DFT results

Crystal & Symmetry & Theory & Volume [Å³ per atom] & observed \\
\hline
triclinic AlLi$_{7}$Nb$_{2}$O$_{10}$ & P1 & DFT (r2SCAN) & 9 & - \\
hexagonal KPd$_{5}$ & P6/mmm & DFT (r2SCAN) & 19 & - \\
orthorhombic Al$_{4}$Hg & Cmcm & DFT (r2SCAN) & 18 & - \\
RbBa2IO6 & R-3 & DFT (r2SCAN) & 17 & - \\
Ir2ZnGe & Fm-3m & DFT (PBEsol) & 14 & - \\
triclinic O$_{4}$TiV$_{2}$ & P1 & DFT (r2SCAN) & 10 & - \\
AgNb2O6 & I222 & DFT (r2SCAN) & 13 & - \\
YThCo10 & P6/mmm & DFT (r2SCAN) & 14 & - \\
GdCu11(PO4)4 & Pm & DFT (r2SCAN) & 13 & - \\
trigonal CrGaSe$_{3}$ & P31c & r2SCAN+rVV10 & 23 & CrGaSe3 (Pnma): volume 23.41 Å³/atom (diffraction) \\
CaLaTaO4F2 & C2/c & DFT (r2SCAN) & 14 & - \\
hexagonal S$_{10}$Ti$_{9}$ & P6$_{3}$/mmc & r2SCAN+rVV10 & 15 & - \\
MoZn4In8Sn3P16 & P-4m2 & DFT (r2SCAN) & 24 & - \\
cubic CoFe$_{3}$Sc$_{2}$ & P4$_{3}$32 & DFT (r2SCAN) & 14 & - \\
monoclinic BeGa$_{23}$Nb$_{5}$O$_{48}$P & Cm & DFT (r2SCAN) & 11 & - \\
hexagonal CuLuO$_{2}$ & P6$_{3}$/mmc & DFT (r2SCAN) & 14 & - \\
orthorhombic Al$_{3}$Co$_{2}$HY$_{3}$ & Amm2 & r2SCAN+rVV10 & 18 & - \\
trigonal GeNi$_{2}$O$_{14}$Re$_{2}$Te & P$\bar{3}$1c & r2SCAN+U+rVV10 & 13 & - \\
trigonal Hf$_{4}$N$_{4}$Sn$_{3}$Zr$_{2}$ & P3m1 & DFT (r2SCAN) & 16 & - \\
SrIn2O4 & Pnma & DFT (r2SCAN) & 13 & volume 13.10 Å³/atom (diffraction) \\
rhombohedral Al$_{12}$C$_{3}$N$_{8}$ & R3m & DFT (r2SCAN) & 11 & - \\
ScAl2Ge2 & P-3m1 & DFT (r2SCAN) & 19 & - \\
monoclinic AsBiMgO$_{6}$Zn & P2$_{1}$/m & DFT (r2SCAN) & 13 & - \\
hexagonal C$_{2}$Nb$_{3}$Pt & P6$_{3}$/mmc & DFT (PBEsol) & 13 & - \\